| formula | space group | system | method | remark | result | observed |
|---|---|---|---|---|---|---|
| Sr2Ca2Sn3GeN4 | Pm | - | PBEsol | - | theoretical energy band gap 0.00 eV | - |
| Si2HCl5 | P21/c | - | HSE06+D3 | - | atomic volume 28.6 Å³ per atom | - |
| HfZrVS6 | P312 | - | rev-vdW-DF2 | - | formation energy from the elements -1.42 eV atom⁻¹ | - |
| TiMo2AlC2 | P63/mmc | - | r2SCAN | - | cell parameter a 2.988 Å; lattice parameter c 18.73 Å; density ρ 6.666 g/cm^3; mean NN distance 2.231 Å | a = 2.997, c = 18.661 Å (powder XRD) |
| C12H12Br2Cl2CuN2 | P-1 | +3% biaxial strain parallel to (001), zero out-of-plane strain | r2SCAN+D4 | - | maximum local spin moment 0.547 μ_B | - |
| Ag2Sn3PbAs6 | P1 | - | SCAN+rVV10 | doubtful: it includes the strain energy of another functional's geometry | formation energy from the elements 0.05 eV atom⁻¹ | - |
| CrIr3 | Pm-3m | - | PBEsol+DMFT | - | theoretical energy band gap 0.00 eV | - |
| Nb2O5 | Pmma | - | HSE06 | - | theoretical energy band gap 2.70 eV | Nb2O5 (phase not stated): band gap 3.4 eV (approximate) |